Calculated properties

Sn2GeS6, sheet
functional: PBE
ionization potential (IP): 6.7 eV

cubic perovskite MgTiO3
functional: PBE
cell volume per atom: 11 Å³ per atom
observed: MgTiO3 (R-3): volume = 10.25 Å³/atom (diffraction)

BaSnO3 (Pm-3m), on the lattice of BaPbO3
functional: PBEsol
remark: doubtful
D(E) averaged from about 0.2 eV below to about 0.2 eV above EF: 0.037 states/eV per atom

RbSn2P3O12 (R-3), -0.8% uniaxial strain along [0001]
functional: LAK
calculated Eg (direct): 4.870 eV

rhombohedral Ni3TeP3Cl3 (#146), +1.6% uniaxial strain along [0001]
functional: LDA
cell volume per atom: 20 Å³ per atom

orthorhombic CoPtNiAl3 (#38)
functional: SCAN
D(E) averaged from about 0.2 eV below to about 0.2 eV above EF: 0.228 states/eV per atom
spin polarisation near the Fermi level: 10.38 %
maximum local spin moment: 1.318 μ_B

trigonal ordered ZrS0.5SeTe0.5 (#156)
functional: PBE+D3(BJ)
cell volume per atom: 25 Å³ per atom

trigonal Ga3Al3N5P (#156)
functional: LDA
D(E) averaged from about 0.4 eV below to about 0.4 eV above EF: 0.048 states/eV per atom